{"compound": "Zr2VSe6", "space_group": "R-3", "system": "sheet, 2 layers", "method": "BEEF-vdW", "work function φ [eV]": 5.86}
{"compound": "Mg6Y2Zr", "space_group": "P6/mmm, hexagonal", "system": "Va_Mg[0] center, 27-atom cell", "method": "LDA", "D(E) averaged from about 0.4 eV below to about 0.4 eV above EF [states/eV per atom]": 0.830}
{"compound": "Mo3Nb2W2", "space_group": "C2/m, monoclinic", "method": "GGA-PBEsol", "cell volume per atom [Å3/atom]": 16.0}
{"compound": "V3C", "space_group": "Pnma", "system": "(010) surface, 6.5 Å film", "method": "r²SCAN+rVV10", "specific surface energy [J m-2]": 3.45}
{"compound": "SbSc5Si2", "space_group": "Fmmm, orthorhombic", "system": "Ta_Sc center (4-fold site), 1 in 20", "method": "r²SCAN", "substitution energy E_sub [eV]": 0.58}
{"compound": "AlGa2InO6", "space_group": "C2/c, monoclinic", "system": "(001) face, 10.4 Å film", "method": "r²SCAN+rVV10", "remark": "doubtful: it includes the strain energy of another functional's geometry", "specific surface energy [J m-2]": 1.70}
{"compound": "Cd2MgSe4Zn", "space_group": "P3m1, trigonal", "system": "(11-20) face, 4.2 Å film", "method": "r²SCAN+D3(BJ)", "remark": "doubtful: it includes the strain energy of another functional's geometry", "specific surface energy [J m-2]": 0.42}
{"compound": "CrMoW", "space_group": "P3m1, trigonal", "system": "(11-20) face, 4.3 Å film", "method": "HSEsol+SOC", "remark": "doubtful: it includes the strain energy of another functional's geometry", "specific surface energy [J m-2]": 3.59}
{"compound": "Pb2S3SeSn2", "space_group": "P4mm, tetragonal", "system": "(110) face, 5.9 Å film", "method": "HSE", "conduction band minimum below the vacuum level [eV]": 2.64}
{"compound": "EuSSe", "space_group": "Cm, monoclinic", "method": "PBEsol+SOC", "D(E) averaged from about 0.4 eV below to about 0.4 eV above EF [states/eV per atom]": 1.500, "largest single-site spin moment (m_max) [μ_B]": 6.225, "maximum magnitude of the site-projected orbital moment [μ_B]": 0.642}
{"compound": "HLuTe", "space_group": "P-6m2, hexagonal", "method": "r²SCAN+D3(BJ)-ATM+SOC", "cell volume per atom [Å3/atom]": 18.0}
{"compound": "kesterite CZTSe", "space_group": "I-4, tetragonal", "system": "Au_Sn center, 1 in 5", "method": "HSE", "calculated widest band gap in the vicinity of the Fermi level [eV]": 0.484, "calculated occupied-unoccupied gap [eV]": 0.000, "measured": "undoped Cu2ZnSnSe4 (I-4): band gap = 1.0 eV"}